{"formula": "Eu2O2S", "sg": "P-3m1", "case": "(10-11) surface, 11.9 Å film", "xc": "DFT-LDA", "density of states within about 0.2 eV of the Fermi level [states/eV per atom]": 1.760, "spin polarisation near the Fermi level [%]": 99.98, "largest spin moment on one atom [μB]": 6.213}
{"formula": "Ir₄Ti₄Zr₅", "sg": "#87", "case": "(101) surface plane, d_slab = 11.9 Å", "xc": "HSE06 hybrid DFT", "calculated band gap [eV]": 0.00}
{"formula": "AlInSc₄N₆", "sg": "#25", "case": "Sn incorporated on the In sublattice (Sn_In), 1 of 4 replaced", "xc": "r2SCAN meta-GGA", "lattice constant a [Å]": 3.146, "lattice constant b [Å]": 4.487, "lattice constant c [Å]": 9.419, "mean distance from the doped site to its 6 nearest neighbours [Å]": 2.195, "change in volume per atom [%]": -0.346}
{"formula": "Zn₁₅Rh", "sg": "#149", "case": "neutral vacant Zn site (Va_Zn) (site 2 of 5), 48 atoms per supercell", "xc": "r2SCAN+SOC", "density of states within about 0.4 eV of the Fermi level [states/eV per atom]": 0.250}
{"formula": "BaCu4P2", "sg": "C2/m", "xc": "r2SCAN meta-GGA", "shortest distance between two atoms [Å]": 2.266}
{"formula": "YCa₂SrSe₄", "sg": "#10", "case": "neutral vacant Ca site (Va_Ca) (site 2 of 2), 32-atom supercell, elemental reference states", "xc": "AM05", "remark": "doubtful: it includes the strain energy of another functional's geometry", "formation energy [eV]": 2.10}
{"formula": "AlAu₂Sc", "sg": "#225", "case": "Pb incorporated on the Al sublattice (Pb_Al), 1 of 8 replaced", "xc": "DFT-LDA", "density of states within about 0.4 eV of the Fermi level [states/eV per atom]": 0.395}
{"formula": "AlMn₂Ta", "sg": "#225", "xc": "r2SCAN meta-GGA", "magnetic moment [μB/atom]": 1.12}
{"formula": "Al₅ScN₆", "sg": "#157", "case": "(101̄0) surface plane, d_slab = 4.8 Å", "xc": "HISS", "calculated smallest direct gap [eV]": 4.088}
{"formula": "Bi₂NbCaO₈", "sg": "#65", "case": "(010) surface plane, d_slab = 10.7 Å", "xc": "HSE12", "calculated band gap [eV]": 0.00}
{"formula": "PdZr₂H₂", "sg": "#139", "case": "(100) surface plane, d_slab = 4.7 Å", "xc": "r2SCAN meta-GGA", "surface energy [J/m2]": 1.78}
{"formula": "Pd₄Se", "sg": "#114", "xc": "HSE06 hybrid DFT", "density of states within about 0.4 eV of the Fermi level [states/eV per atom]": 0.349}
{"formula": "SnZr₃N", "sg": "#63", "case": "(100) surface plane, d_slab = 5.1 Å", "xc": "r2SCAN meta-GGA", "mean distance to the nearest neighbour [Å]": 2.354, "distance between the film's outermost nuclei [Å]": 4.272, "shortest distance between two atoms [Å]": 2.150}
{"formula": "SrZrPI", "sg": "R3m", "case": "(11-20) surface, 8.1 Å film", "xc": "v2-sregTM", "remark": "doubtful: the gap is so narrow that the bands may be crossed or inverted", "calculated band gap [eV]": 0.09}
{"formula": "perovskite SnSrO₃", "sg": "#62", "case": "Bi incorporated on the Sn sublattice (Bi_Sn), 1 of 8 replaced", "xc": "DFT (PBEsol)", "net spin moment of the cell [μB]": 0.926, "largest spin moment on one atom [μB]": 0.129}
{"formula": "GaCoMnNb", "sg": "#216", "case": "neutral vacant Mn site (Va_Mn), 32 atoms per supercell", "xc": "r2SCAN meta-GGA", "remark": "doubtful: the average over energy may be far from the value at the Fermi level itself, and can even change the other way", "density of states within about 0.4 eV of the Fermi level [states/eV per atom]": 0.464}
{"formula": "TaCo6Si6", "sg": "P6/mmm", "case": "(10-11) surface, 7.3 Å film", "xc": "r2SCAN meta-GGA", "mean distance to the nearest neighbour [Å]": 2.311, "distance between the film's outermost nuclei [Å]": 5.914, "shortest distance between two atoms [Å]": 2.231}
{"formula": "B₃N₂As", "sg": "#156", "case": "neutral vacant As site (Va_As) (site 1 of 2), 48 atoms per supercell", "xc": "r2SCAN meta-GGA", "mean outward shift of the defect site's first shell of neighbours [Å]": -0.028, "largest shift of a host atom [Å]": 0.822}
{"formula": "AuKCl₄", "sg": "#14", "case": "Mg incorporated on the Au sublattice (Mg_Au) (site 1 of 2), 1 of 4 replaced", "xc": "DFT-LDA", "net spin moment of the cell [μB]": 1.002, "largest spin moment on one atom [μB]": 0.345}
{"formula": "TiCu₂Rb₂S₄", "sg": "#132", "xc": "CAM-B3LYP", "calculated widest gap near the Fermi level [eV]": 5.367, "calculated gap between filled and empty levels [eV]": 5.367, "experimental value": "band gap 2.19 eV (optical absorption)"}
{"formula": "RhMg₄Ca", "sg": "#51", "case": "neutral Mg-on-Ca antisite defect (Mg_Ca), 24-atom supercell, elemental reference states", "xc": "r2SCAN meta-GGA", "formation energy [eV]": 0.77}
{"formula": "PtZr₂GeSi", "sg": "#12", "xc": "DFT (PBEsol)", "volume [Å³/atom]": 17.1}
{"formula": "NiPdSr₆", "sg": "#163", "case": "Pt incorporated on the Pd sublattice (Pt_Pd), 1 of 4 replaced", "xc": "r2SCAN meta-GGA", "remark": "doubtful", "net spin moment of the cell [μB]": 0.000}
{"formula": "GaMgBa", "sg": "#129", "case": "Si incorporated on the Ga sublattice (Si_Ga), 1 of 8 replaced", "xc": "r2SCAN meta-GGA", "lattice constant a [Å]": 4.755, "lattice constant c [Å]": 8.026, "mean distance from the doped site to its 4 nearest neighbours [Å]": 2.817, "change in volume per atom [%]": -0.967}